Simulation summary

* alpha-KrF₂, at a pressure of 8 GPa: SevenNet-0+D3(BJ) (machine-learned potential) (remark: without LO-TO splitting) highest-frequency Γ mode without LO–TO splitting 487 cm^-1
* wurtzite BP [P6₃mc], -1.6% [11-20] uniaxial strain: HSE06 hybrid DFT computed minimum direct band gap 3.472 eV; vs expt.: BP (F-43m): smallest direct gap 4.25 eV (film, photo- and electroreflectance)
* SnAlAgS₄ [I-4], in the unit cell of AgAlSnSe₄: r2SCAN meta-GGA static ε_r 9
* PbMgS₂ [C2/m]: r2SCANh computed band gap 1.9 eV
* Zn₂Ni₃La [P6/mmm]: HSE06 hybrid DFT computed band gap 0.0 eV
* B2 PdCu [Pm-3m]: r2SCAN meta-GGA cell volume per atom 13 Å3/atom; vs expt.: volume 13.34 Å³/atom (diffraction)
* ordered Zr₀.₅Ti₁.₅Ge [I4mm]: PET-OMAD-S (machine-learned potential) VRH shear modulus G 55.20 GPa, aggregate Young's modulus Y (VRH) 143.8 GPa, elastic stiffness constant C11 153.7 GPa, elastic stiffness constant C12 117.7 GPa, elastic stiffness constant C13 76.72 GPa, elastic stiffness constant C33 248.4 GPa
* ordered Sr₀.₇₅Ca₁.₂₅As [C2], strained +1.12% in shear between [010] and [001]: rev-vdW-DF2 E(ε) − E(0) 0.071 meV/atom, shear stress σ_s 0.160 GPa
* Ca₆SSe₅ [C2/m]: r2SCAN meta-GGA cell volume per atom 26 Å3/atom
* NbHf₃CN₃ [P4/mmm]: BEEF-vdW E_f -1.4 eV per atom
* Ag₅Hf [P4/mmm], +1% equibiaxial strain in (001): mBEEF (remark: doubtful) E(ε) − E(0) 1.162 meV/atom
* PbInNaO₄ [I-4]: SCAN computed minimum direct band gap 1.466 eV
* FeSi-type CoSi, +1.5% [111] uniaxial strain: MACE-MPA-0 (machine-learned potential) (remark: without LO-TO splitting) highest-frequency Γ mode without LO–TO splitting 410 cm^-1; vs expt.: unstrained CoSi (B20 cubic, P213): highest zone-centre phonon 423.4 cm⁻¹ (single crystal, 40 K, inelastic neutron scattering)
* ordered Cs₀.₅K₀.₅Br [R-3m]: PET-MAD-S 1.6 (machine-learned potential) elastic stiffness constant C44 11.36 GPa, ν_VRH 0.259, aggregate compressional wave velocity V_P 2.592 km/s, polycrystalline shear wave velocity 1.478 km/s, Debye temperature from elastic constants 140.7 K
* Y₄SrBa₂O₉ [R3]: DFT (PBEsol) cell volume per atom 16 Å3/atom
* CoS [P4/nmm]: HSE06+D3(BJ) (remark: doubtful: it relaxed to a cell whose proportions differ from the given one's by over 8%) total magnetic moment per atom 0.4 Bohr magnetons per atom